niccolite (nickel monoarsenide), under 10 GPa pressure; AM05; volume 13.0 Å³ per atom [lab value: NiAs (P63/mmc) at ambient pressure: volume = 14.07 Å³/atom (diffraction)]
CsSnBrI2 perovskite in P4/mmm; GGA-PBEsol; volume 43.7 Å³ per atom
Pt2Te3 in R-3m, [0001] axis strained uniaxially by +1.2%; PBE+D3(BJ); volume 23.4 Å³ per atom [lab value: unstrained Pt2Te3 (R-3m): volume = 23.54 Å³/atom (diffraction)]
silicon dioxide in C2221, [001] axis strained uniaxially by +2%; non-SCC DFTB (tight binding); volume 14.2 Å³ per atom [lab value: unstrained SiO2 (C2221): volume = 15.08 Å³/atom (diffraction)]
ScPb2TaO6 in Amm2, [001] axis strained uniaxially by -1%; MACE-MPA-0 (machine-learned potential); volume 14.2 Å³ per atom
zirconium orthogermanate in Cmmm; SevenNet-0 (machine-learned potential); volume 11.5 Å³ per atom [lab value: ZrGeO4 (I41/a): volume = 10.41 Å³/atom (diffraction)]
Ag3Cu3Sn2 in Pm; PET-MAD-S 1.6 (machine-learned potential); volume 16.6 Å³ per atom
CaMnO2 in C2/m; GGA-PBE; volume 12.5 Å³ per atom
TaBiBr in R3m, under 1 GPa pressure; rev-vdW-DF2; volume 24.1 Å³ per atom
NiPt in R-3m, (0001) biaxial strain, ε = +1%; GGA-PBE; volume 13.7 Å³ per atom
Sn4SSe2Te in Pmm2, (001) biaxial strain, ε = +2%; PET-MAD-S 1.6 (machine-learned potential); volume 29.6 Å³ per atom
body-centered cubic niobium metal, under 12 GPa pressure; GFN1-xTB (tight binding); volume 17.5 Å³ per atom [lab value: Nb (Im-3m) at ambient pressure: volume = 18.56 Å³/atom (diffraction)]